Within PET-OMAD-S (machine-learned potential), SnO2 (C2221) (on the lattice of TiO2) (remark: without LO-TO splitting) is found to have a top zone-centre optical mode of 912 cm-1. In the lab, unstrained SnO2 (rutile, P42/mnm) shows a highest zone-centre phonon of 779.2 cm⁻¹ (powder, Raman).